Calculated properties

1. MgCd3Se4 in P-43m, no. 215: DFT-HSE06 electronic dielectric constant 5.51, refraction index 2.35, refractive index anisotropy (Δn) 0.000, sub-bandgap reflectance 0.162, high-frequency polarizability α_∞ 31.9 Å³ per formula unit
2. hexagonal lithium cadmium borate: DFT-r2SCAN electronic dielectric constant 3.15, ε_0 − ε_∞ 4.02, refraction index 1.77, refractive index anisotropy (Δn) 0.071, sub-bandgap reflectance 0.078, high-frequency polarizability α_∞ 6.46 Å³ per formula unit
3. zinc dicyanamide in Pnma, no. 62: DFT-HSE06 electronic dielectric constant 2.68, refraction index 1.64, refractive index anisotropy (Δn) 0.285, sub-bandgap reflectance 0.058, high-frequency polarizability α_∞ 14.1 Å³ per formula unit; vs measured: Zn(N(CN)2)2 (phase not stated): refractive index = 1.445 (single crystal, at 589 nm, least principal value)
4. lithium cuprate in Immm, no. 71: r²SCAN and HSE06 electronic dielectric constant 3.48, ε_0 − ε_∞ 3.55, refraction index 1.87, refractive index anisotropy (Δn) 0.339, sub-bandgap reflectance 0.091, high-frequency polarizability α_∞ 5.24 Å³ per formula unit
5. high quartz (silica): DFT-r2SCAN (remark: has imaginary modes) electronic dielectric constant 2.27, refraction index 1.51, refractive index anisotropy (Δn) 0.006, sub-bandgap reflectance 0.041, high-frequency polarizability α_∞ 2.91 Å³ per formula unit, maximum polar-mode LO frequency ω_LO 1269 1/cm; vs measured: refractive index = 1.54 (high (β) quartz, at 589 nm, mean index, high-temperature form), size of the birefringence = 0.0076 (high quartz (α-quartz in the source's naming), high-temperature phase, stable above 575 C); SiO2 (phase not stated): electronic permittivity = 2.3 (square of refractive index)
6. NH4FeBr3 in P1, no. 1: r²SCAN+U+rVV10 and HSE06 electronic dielectric constant 3.30, ε_0 − ε_∞ 5.18, refraction index 1.82, refractive index anisotropy (Δn) 0.074, sub-bandgap reflectance 0.084, high-frequency polarizability α_∞ 15.3 Å³ per formula unit
7. melilite-type Ca2BeSi2O7: DFT-HSE06 electronic dielectric constant 2.77, refraction index 1.66, refractive index anisotropy (Δn) 0.010, sub-bandgap reflectance 0.062, high-frequency polarizability α_∞ 12.1 Å³ per formula unit; vs measured: refractive index = 1.664 (gugiaite, at 589 nm, single value)
8. RbZn4(BO3)3 in P2/c, no. 13: DFT-r2SCAN electronic dielectric constant 2.80, ε_0 − ε_∞ 4.60, refraction index 1.67, refractive index anisotropy (Δn) 0.082, sub-bandgap reflectance 0.063, high-frequency polarizability α_∞ 19.4 Å³ per formula unit
9. manganese(II) metaphosphate in C2/c, no. 15: DFT-HSE06 electronic dielectric constant 2.64, refraction index 1.63, refractive index anisotropy (Δn) 0.019, sub-bandgap reflectance 0.057, high-frequency polarizability α_∞ 9.22 Å³ per formula unit; vs measured: MnP2O6 (amorphous): refractive index = 1.577 (at 546.06 nm, melt-quenched glass)
10. Ba2FeRuO6 in Fm-3m, no. 225: r²SCAN+U and HSE06 electronic dielectric constant 6.63, ε_0 − ε_∞ 43.7, refraction index 2.57, refractive index anisotropy (Δn) 0.000, sub-bandgap reflectance 0.194, high-frequency polarizability α_∞ 20.1 Å³ per formula unit
11. hexagonal SrNiO3 in P63/mmc: r²SCAN+U (remark: has imaginary modes) electronic dielectric constant 5.62, refraction index 2.37, refractive index anisotropy (Δn) 0.694, sub-bandgap reflectance 0.165, high-frequency polarizability α_∞ 8.59 Å³ per formula unit, maximum polar-mode LO frequency ω_LO 683 1/cm
12. IrAsP in P2_1/c, no. 14: DFT-r2SCAN electronic dielectric constant 16.4, ε_0 − ε_∞ 5.63, refraction index 4.05, refractive index anisotropy (Δn) 0.223, sub-bandgap reflectance 0.365, high-frequency polarizability α_∞ 9.87 Å³ per formula unit
13. cordylite (NaBaCe2(CO3)4F): r²SCAN+U and HSE06 electronic dielectric constant 2.97, ε_0 − ε_∞ 12.9, refraction index 1.72, refractive index anisotropy (Δn) 0.212, sub-bandgap reflectance 0.071, high-frequency polarizability α_∞ 24.4 Å³ per formula unit
14. spinel CdCr2O4 in Fd-3m: r²SCAN+U and HSE06 electronic dielectric constant 4.48, ε_0 − ε_∞ 5.42, refraction index 2.12, refractive index anisotropy (Δn) 0.000, sub-bandgap reflectance 0.128, high-frequency polarizability α_∞ 10.3 Å³ per formula unit; vs measured: electronic permittivity = 4.6 (cubic spinel, single crystal, infrared reflectivity fit)
15. Ag2AuPS4 in Fmm2: DFT-HSE06 electronic dielectric constant 6.14, refraction index 2.48, refractive index anisotropy (Δn) 0.204, sub-bandgap reflectance 0.181, high-frequency polarizability α_∞ 26.9 Å³ per formula unit
16. double perovskite NaCa2IO6: DFT-r2SCAN electronic dielectric constant 3.16, ε_0 − ε_∞ 7.09, refraction index 1.78, refractive index anisotropy (Δn) 0.025, sub-bandgap reflectance 0.079, high-frequency polarizability α_∞ 12.7 Å³ per formula unit
17. Rb3AuSn4 in Pmmn, no. 59: DFT-r2SCAN electronic dielectric constant 9.79, ε_0 − ε_∞ 3.56, refraction index 3.13, refractive index anisotropy (Δn) 1.494, sub-bandgap reflectance 0.266, high-frequency polarizability α_∞ 56.6 Å³ per formula unit
18. Ag4TiS4 in I-42m, no. 121: DFT-r2SCAN (remark: has imaginary modes) electronic dielectric constant 7.08, refraction index 2.66, refractive index anisotropy (Δn) 0.108, sub-bandgap reflectance 0.206, high-frequency polarizability α_∞ 31.3 Å³ per formula unit, maximum polar-mode LO frequency ω_LO 417 1/cm
19. α-bismuth monobromide: r²SCAN and r²SCAN+rVV10 electronic dielectric constant 7.90, ε_0 − ε_∞ 11.2, refraction index 2.81, refractive index anisotropy (Δn) 0.526, sub-bandgap reflectance 0.226, high-frequency polarizability α_∞ 11.5 Å³ per formula unit
20. Mo2Se3S in P-6m2, no. 187: r²SCAN and r²SCAN+rVV10 electronic dielectric constant 12.7, ε_0 − ε_∞ 0.26, refraction index 3.56, refractive index anisotropy (Δn) 1.409, sub-bandgap reflectance 0.316, high-frequency polarizability α_∞ 22.8 Å³ per formula unit
21. dysprosium oxide in P-3m1, no. 164: DFT-r2SCAN electronic dielectric constant 4.17, ε_0 − ε_∞ 14.5, refraction index 2.04, refractive index anisotropy (Δn) 0.041, sub-bandgap reflectance 0.117, high-frequency polarizability α_∞ 8.24 Å³ per formula unit; vs measured: Dy2O3 (cubic, Ia-3): refractive index = 1.9757 (single crystal, at 589 nm, 298 K); Dy2O3 (phase not stated): electronic permittivity = 3.42 (optical-region permittivity, evaporated thin film, amorphous or polycrystalline)
22. LaTaN3 in Cm, no. 8: DFT-HSE06 electronic dielectric constant 8.11, refraction index 2.85, refractive index anisotropy (Δn) 0.089, sub-bandgap reflectance 0.231, high-frequency polarizability α_∞ 11.4 Å³ per formula unit
23. C4H12Cl2FeO4 in P2_1/c, no. 14: r²SCAN+rVV10 and HSE06 electronic dielectric constant 2.55, ε_0 − ε_∞ 1.42, refraction index 1.60, refractive index anisotropy (Δn) 0.086, sub-bandgap reflectance 0.053, high-frequency polarizability α_∞ 17.8 Å³ per formula unit
24. CrNbF6 in P-1, no. 2: r²SCAN+U and HSE06 electronic dielectric constant 2.44, ε_0 − ε_∞ 4.07, refraction index 1.56, refractive index anisotropy (Δn) 0.069, sub-bandgap reflectance 0.048, high-frequency polarizability α_∞ 8.95 Å³ per formula unit
25. BaPbF6 in R-3: DFT-HSE06 electronic dielectric constant 2.48, refraction index 1.58, refractive index anisotropy (Δn) 0.054, sub-bandgap reflectance 0.050, high-frequency polarizability α_∞ 9.51 Å³ per formula unit
26. BaLuFe4O7 in P2_1, no. 4: r²SCAN+U and HSE06 electronic dielectric constant 4.45, ε_0 − ε_∞ 11.1, refraction index 2.11, refractive index anisotropy (Δn) 0.053, sub-bandgap reflectance 0.127, high-frequency polarizability α_∞ 22.7 Å³ per formula unit
27. Pb4Zr3TiO12 in Pm: DFT-r2SCAN electronic dielectric constant 5.64, ε_0 − ε_∞ 58.2, refraction index 2.37, refractive index anisotropy (Δn) 0.075, sub-bandgap reflectance 0.166, high-frequency polarizability α_∞ 41.2 Å³ per formula unit
28. ScPSe3S in P-1, no. 2: r²SCAN and r²SCAN+rVV10 electronic dielectric constant 6.58, ε_0 − ε_∞ 3.18, refraction index 2.56, refractive index anisotropy (Δn) 0.540, sub-bandgap reflectance 0.193, high-frequency polarizability α_∞ 23.0 Å³ per formula unit
29. PdSnSe3 in C2/m, no. 12: DFT-HSE06 electronic dielectric constant 8.51, refraction index 2.92, refractive index anisotropy (Δn) 0.713, sub-bandgap reflectance 0.239, high-frequency polarizability α_∞ 22.6 Å³ per formula unit
30. Ba2CePtO6 in Fm-3m, no. 225: DFT-HSE06 electronic dielectric constant 5.39, refraction index 2.32, refractive index anisotropy (Δn) 0.000, sub-bandgap reflectance 0.158, high-frequency polarizability α_∞ 21.3 Å³ per formula unit
31. La2MgNiO6 in C2/m, no. 12: r²SCAN+U electronic dielectric constant 6.00, ε_0 − ε_∞ 16.8, refraction index 2.45, refractive index anisotropy (Δn) 0.031, sub-bandgap reflectance 0.177, high-frequency polarizability α_∞ 17.0 Å³ per formula unit
32. InGaSiF6 in P3m1: DFT-r2SCAN electronic dielectric constant 2.86, refraction index 1.69, refractive index anisotropy (Δn) 0.045, sub-bandgap reflectance 0.066, high-frequency polarizability α_∞ 12.6 Å³ per formula unit, maximum polar-mode LO frequency ω_LO 775 1/cm